crystal & space group & case & experiment & functional & remark & top zone-centre optical mode [1/cm] \\
\hline
TiClI$_3$ & P6$_3$mc, No. 186 & pressurized to 1.5 GPa & - & optB88-vdW & without LO-TO splitting & 454 \\
CaGeF6 & R-3m & - & - & r2SCAN meta-GGA & without LO-TO splitting & 658 \\
Ge$_3$Si$_7$ & R3m, No. 160 & under biaxial strain of +1.5% in the (0001) plane, other dimensions fixed & Ge3Si7 (alloy, Fd-3m): highest zone-centre phonon = 499 cm⁻¹ (film, Raman) & DFT (PBEsol) & without LO-TO splitting & 481 \\
Ag$_2$ZnPbS$_2$Te$_2$ & Fmm2, No. 42 & - & - & DFT-LDA & without LO-TO splitting & 318 \\
NaAl$_2$BiO$_6$ & R3, No. 146 & - & - & DFT (PBEsol) & without LO-TO splitting & 717 \\
CoIn$_2$ & P4/mmm, No. 123 & - & - & DFT (PBEsol) & without LO-TO splitting & 235 \\
Hf$_2$ZrMoSe$_8$ & C2/m, No. 12 & - & - & rVV10 & not the ground state; without LO-TO splitting & 228 \\
PbSi5C6 & C222 & - & - & DFT (PBEsol) & without LO-TO splitting & 822 \\